{"formula": "hexagonal TeAsCl", "sg": "P6_3mc, #186", "xc": "HISS", "calculated band gap [eV]": 1.9}
{"formula": "triclinic Hf4TaNbSe6Te6", "sg": "P1, #1", "xc": "BEEF-vdW", "calculated band gap [eV]": 0.0}
{"formula": "rhombohedral RbBiF6", "sg": "R-3, #148", "case": "(11-20) slab, 11.7 Å thick film", "xc": "r2SCAN+SOC", "calculated band gap [eV]": 3.9}
{"formula": "Sr3Ca3Sn2Si", "sg": "P-62c", "xc": "CAM-B3LYP", "calculated band gap [eV]": 3.3}
{"formula": "tetragonal HfCoSi", "sg": "I4/mmm, #139", "xc": "hybrid DFT (HSE06)", "calculated band gap [eV]": 0.0}
{"formula": "CrMo2C2", "sg": "C2/m", "xc": "DFT (PBEsol)", "calculated band gap [eV]": 0.0}
{"formula": "BaPt4Si4", "sg": "I4/m", "xc": "DFT (PBEsol)", "calculated band gap [eV]": 0.0}
{"formula": "FeCoPtNi", "sg": "I-4m2", "case": "(100) surface, 5.5 Å film", "xc": "DFT (PBEsol)", "calculated band gap [eV]": 0.0}
{"formula": "tetragonal Cu2InAlTe4", "sg": "I-4, #82", "case": "(100) slab, 9.1 Å thick film", "xc": "DFT (PBEsol)", "calculated band gap [eV]": 0.8}
{"formula": "orthorhombic CdZnSe2", "sg": "Pmn2_1, #31", "case": "(100) slab, 8.2 Å thick film", "xc": "rev-vdW-DF2", "calculated band gap [eV]": 1.6, "experiment": "bulk CdZnSe2 (alloy, F-43m): band gap 2.1 eV (experimental value quoted from Adachi's 2009 compilation)"}
{"formula": "Cu2HfS3", "sg": "C2/m", "case": "(110) surface, 10.8 Å film", "xc": "hybrid DFT (HSE06)", "calculated band gap [eV]": 1.8}
{"formula": "Pt2AuZn3", "sg": "P4/mmm", "xc": "hybrid DFT (HSE06)", "calculated band gap [eV]": 0.0}
{"formula": "BaCa4Se5", "sg": "C2/m", "xc": "DFT (LDA)", "calculated band gap [eV]": 1.8}
{"formula": "monoclinic Ga3AlAs3Sb", "sg": "Cm, #8", "xc": "SCAN0", "calculated band gap [eV]": 1.3}
{"formula": "Sc5MoN6", "sg": "C2/m", "case": "(010) surface, 4.7 Å film", "xc": "hybrid DFT (HSE06)", "calculated band gap [eV]": 0.0}
{"formula": "monoclinic Mo2S2SeTe", "sg": "Cm, #8", "xc": "DFT (LDA)", "calculated band gap [eV]": 0.8}